First-principles data

r²SCAN+rVV10, from the optical spectrum predicts that Zr$_{3}$ZnN [Cmcm, orthorhombic] has a Drude plasma frequency of 3.31 eV.

DFT (r2SCAN) predicts that the (2 0 $\bar{1}$) surface plane of Na$_{5}$Pd$_{2}$Tl$_{5}$ [C2/m, monoclinic] (remark: perhaps lowered by a distortion) has a γ$_{surf}$ of 0.22 J/m².

DFT (r2SCAN) predicts that Sc$_{2}$ZrCd [P4/mmm, tetragonal] has a principal plasma energy ratio ħω_p,mid/ħω_p,max of 1, a solar absorptivity of a planar surface of 42 %, a light transmittance τ$_{v}$ of a layer of thickness 10 nm under daylight illumination of 30 %, a quasi-static Q$_{LSPR}$ (−ε$_{1}$/ε$_{2}$) at 633 nm of 0.13, a reflectivity at 633 nm of 53 % and a polarization contrast in reflectance at 633 nm of 9 points.

DFT (r2SCAN) gives the (110) surface of CaAl4 [I4/mmm] a γ$_{surf}$ of 0.85 J/m².

DFT (r2SCAN) gives HfAu$_{2}$Zn [Fm$\bar{3}$m, cubic] a volume per atom of 17.5 Å³/atom.

r²SCAN0, of the electrons alone, at long wavelengths gives pyrochlore La2Hf2O7 [Fd-3m] a birefringence Δn of 0.000 and an index of refraction (n) of 1.972.

r²SCAN, harmonic gives KTa3O8 [P21/c] a minimum optical phonon frequency at q = 0 (r2SCAN, imaginary given as negative) of 41 cm-1, a highest q = 0 phonon frequency from the analytic part of the r2SCAN dynamical matrix of 930 cm-1, a minimum r2SCAN phonon frequency at cell-doubling zone-boundary points (negative if imaginary) of 23 cm-1, a most negative vibrational frequency with the r2SCAN meta-GGA (0 if all frequencies are real) of 0 cm-1, a maximum phonon wavenumber at the r2SCAN level of 935 cm-1 and a mode-averaged phonon frequency ω$_{avg}$ from the r2SCAN meta-GGA of 364 cm-1.

Eliashberg theory (on r²SCAN's linear response, with PBEsol's spin-orbit correction) gives Y$_{3}$HfN$_{4}$ [Cmmm, orthorhombic] a λ⟨ω²⟩ (r2SCAN, with any SOC correction) of 623 meV² and an ω$_{log}$ of 35.2 meV.

r²SCAN+rVV10 predicts that In$_{6}$WO$_{12}$ [R$\bar{3}$, rhombohedral] has a volume per atom of 12.2 Å³/atom. As measured, it has a volume of 12.19 Å³/atom (diffraction).

r²SCAN+rVV10 gives BeCdSn2As4 [I-4] an E$_{f}$ of -0.20 eV atom⁻¹.

r²SCAN+D4 gives 1T-ZrSe2 [P-3m1] a shear modulus μ of 21 GPa and a modulus of elasticity of 52 GPa.

DFT (r2SCAN) gives SrCdTl [C2/m, monoclinic] a volume per atom of 29.8 Å³/atom.